{"compound": "orthorhombic ZnGeN2", "space_group": "Pmc2_1, no. 26", "method": "PET-OMat-S (machine-learned potential)", "energy relative to the Pna21 order [meV/atom]": 23.98}
{"compound": "hexagonal Mg3SeTe2", "space_group": "P-6m2, no. 187", "method": "DFT (PBE)", "formation energy [eV per atom]": -0.9}
{"compound": "wurtzite AlN", "space_group": "P63mc", "expt.": "volume 10.43 Å³/atom (diffraction)", "method": "r2SCAN meta-GGA", "volume [Å³ per atom]": 10}
{"compound": "delafossite AgTaN2", "system": "-1% biaxial strain parallel to (0001)", "method": "r2SCAN meta-GGA", "strain normal to the (0001) plane [%]": 0.455}
{"compound": "monoclinic YInGa4N6", "space_group": "Cm, no. 8", "system": "+3.6% (010) biaxial strain, out-of-plane dimension fixed", "method": "GFN1-xTB (tight binding)", "energy relative to the unstrained cell [meV/atom]": 20.38, "mean in-plane stress, positive in tension [GPa]": 6.652}
{"compound": "trigonal HfMo2CN2", "space_group": "P3m1, no. 156", "system": "2 GPa", "method": "DFT (PBEsol)", "density of states within about 0.4 eV of the Fermi level [states/eV per atom]": 0.476}
{"compound": "MnPd2Sb", "space_group": "P4/mmm", "system": "spins alternating (001) planes", "method": "DFT (PBE)", "density [g/cm³]": 9.739, "mean distance to the nearest neighbour [Å]": 2.851}
{"compound": "NiAs-type AlP", "system": "-0.5% biaxial strain parallel to (0001)", "method": "PET-OMat-S (machine-learned potential)", "energy relative to the unstrained cell [meV/atom]": 0.594, "mean in-plane stress, positive in tension [GPa]": -1.182}
{"compound": "cubic PbHfO3", "expt.": "PbHfO3 (perovskite, Pbam): band gap 3.4 eV (optical measurement)", "method": "DFT (PBE)", "theoretical band gap [eV]": 2.4}
{"compound": "IrPtGe2", "space_group": "Pmn21", "system": "+0.8% biaxial strain in the (001) plane", "method": "DFT (PBEsol)", "density of states within about 0.2 eV of the Fermi level [states/eV per atom]": 0.155, "energy relative to the unstrained cell [meV/atom]": 1.829, "mean in-plane stress, positive in tension [GPa]": 2.395}
{"compound": "tetragonal ordered Sc0.6In0.4N", "space_group": "I4/mmm, no. 139", "system": "+1% biaxial strain parallel to (001)", "method": "PET-MAD-S 1.6 (machine-learned potential)", "lowest optical phonon at the zone centre (negative if imaginary) [cm⁻¹]": 113.2}
{"compound": "trigonal WGe2SiO8", "space_group": "P3, no. 143", "method": "rev-vdW-DF2", "lattice constant a [Å]": 5.193, "lattice constant c [Å]": 10.33, "density [g/cm³]": 3.338, "mean distance to the nearest neighbour [Å]": 1.721}
{"compound": "orthorhombic ZrMoPBr", "space_group": "Pmm2, no. 25", "method": "r2SCAN meta-GGA", "theoretical band gap [eV]": 0.0}
{"compound": "trigonal SiGe2C", "space_group": "P3m1, no. 156", "method": "vdW-DF", "remark": "doubtful: it relaxed to a cell whose proportions differ from the given one's by over 8%", "formation energy [eV per atom]": 0.7}
{"compound": "tetragonal WSi2", "system": "+2.4% uniaxial strain parallel to [110]", "expt.": "unstrained WSi2 (I4/mmm): volume 13.48 Å³/atom (diffraction)", "method": "revPBE", "volume [Å³ per atom]": 14}
{"compound": "rhombohedral TiBiSc2O6", "space_group": "R3, no. 146", "method": "DFT (PBEsol)", "magnetic moment [μB per atom]": 0.1}